DFT results

## CsBrF6 (cesium hexafluorobromate) (space group R-3, no. 148), (11-20)-oriented surface, 8.0 Å thin film
PBEsol results
valence band maximum below the vacuum level: 8.37 eV

## NaAgO (space group F-43m), (110) surface, 3.9 Å film
PBE results
valence band maximum below the vacuum level: 4.73 eV

## In2TeS (space group Pmn21), (100) surface, 6.3 Å film
rev-vdW-DF2 results
valence band maximum below the vacuum level: 5.11 eV

## SnGeO4, slab model of the (001) surface, thickness ≈ 8 Å, indexed as {101} in the underlying tetragonal cell
WC results
valence band maximum below the vacuum level: 7.25 eV

## InGaSe2 (space group P-3m1, no. 164), ultrathin sheet, 1L
LDA results
remark: doubtful
valence band maximum below the vacuum level: 6.12 eV

## Sn4PbS3Te2(11-20) (space group R3m, no. 160), 6.5 Å thin film
PBE results
valence band maximum below the vacuum level: 4.40 eV

## monoclinic gallium(III) selenide(010), 18.0 Å thin film
r2SCAN+D3(BJ) results
valence band maximum below the vacuum level: 5.71 eV

## MgHg2Te3(100) (space group I-4m2, no. 119), 6.9 Å thin film
PBEsol results
valence band maximum below the vacuum level: 5.08 eV

## Lu2O3 (lutetium oxide) (space group P-3m1, no. 164), (0001)-oriented surface, 11.3 Å thin film
r²SCAN results
valence band maximum below the vacuum level: 6.99 eV

## SnGeSi(010) (space group Cm, no. 8), 6.3 Å thick hydrogen-passivated film
PBEsol results
valence band maximum below the vacuum level: 4.71 eV

## SrFe2As2 (Sr-122) (space group I4/mmm, no. 139), (101)-oriented surface, 3.7 Å thin film
r²SCAN results
remark: doubtful
valence band maximum below the vacuum level: 4.62 eV

## TiO2(B) (space group C2/m), (001) surface, 18.8 Å film
LDA results
valence band maximum below the vacuum level: 7.25 eV
experiment: TiO2 (P42/mnm): ionisation energy 7.36 eV (single crystal, (001) face, photoelectron spectroscopy)

## ZrSSe (space group P3m1, no. 156), ultrathin sheet, N = 2 layers
HSE06@PBE results
remark: doubtful
valence band maximum below the vacuum level: 6.16 eV

## HfZrO4 (HZO) (space group Pc, no. 7), (010)-oriented surface, 15.9 Å thin film
PBEsol results
valence band maximum below the vacuum level: 7.14 eV

## MoSTe (space group R3m), sheet, 2 layers
LDA results
remark: doubtful
valence band maximum below the vacuum level: 3.67 eV

## Sc5AlN6(100) (space group C2/m, no. 12), 6.7 Å thin film
PBE results
valence band maximum below the vacuum level: 3.26 eV

## zinc-blende SiGe(110), 9.8 Å thick hydrogen-passivated film
r2SCAN+rVV10 results
valence band maximum below the vacuum level: 4.66 eV

## Cd2ZnSTe2(010) (space group Cm, no. 8), 4.4 Å thin film
PBE results
valence band maximum below the vacuum level: 5.60 eV

## MgSiN2 (space group R-3m), (11-20) surface, 8.5 Å film
PBE results
valence band maximum below the vacuum level: 4.82 eV

## wurtzite mercury sulfide(10-10), 14.4 Å thin film
HSE06 results
valence band maximum below the vacuum level: 6.08 eV
experiment: HgS (phase not stated): ionisation energy 5.9 eV (photoelectric threshold)

## AlBNP(11-20) (space group P3m1, no. 156), 11.1 Å thin film
HSE06@PBE results
valence band maximum below the vacuum level: 5.42 eV

## GeSiO4 (space group C2221), (110) surface, 10.0 Å film
PBEsol results
valence band maximum below the vacuum level: 8.08 eV

## ScAlSb2 (space group R3m), (11-20) surface, 4.5 Å film
PBE results
remark: doubtful: the cells may differ in a second way, such as a distortion that only some of them made, so their differences needn't come from the stated change
valence band maximum below the vacuum level: 4.92 eV

## HfSSe (space group C2/m, no. 12), ultrathin sheet, N = 3 layers
PBE+D3(BJ) results
valence band maximum below the vacuum level: 5.66 eV

## BP (boron phosphide), slab model of the (110) surface, roughly 8 angstroms thick
PBE+D3 results
valence band maximum below the vacuum level: 5.64 eV

## KTlCl2(10-10) (space group P-3m1, no. 164), 11.2 Å thin film
LDA results
valence band maximum below the vacuum level: 6.30 eV

## wurtzite MgO (space group P63mc), (10-10) surface, 8.6 Å film
HSE06@PBE results
valence band maximum below the vacuum level: 6.78 eV
experiment: MgO (Fm-3m): ionisation energy 6.7 eV (MIES)

## AlTaO4 (aluminum tantalate) (space group C2/m, no. 12), (001)-oriented surface, 12.3 Å thin film
PBEsol results
valence band maximum below the vacuum level: 6.89 eV

## PbSnSSe(11-20) (space group R3m, no. 160), 4.2 Å thin film
PBEsol results
valence band maximum below the vacuum level: 4.73 eV

## AgTlTe (space group Pnma), (010) surface, 4.8 Å film
HSE06@PBE results
valence band maximum below the vacuum level: 4.29 eV

## cristobalite-like germanium diselenide(110) (space group I-42d, no. 122), 8.1 Å thin film
PBE results
valence band maximum below the vacuum level: 5.84 eV

## As2Se3 (arsenic triselenide) (space group P21/c, no. 14), ultrathin sheet, 1L
HSE06@PBE results
valence band maximum below the vacuum level: 5.70 eV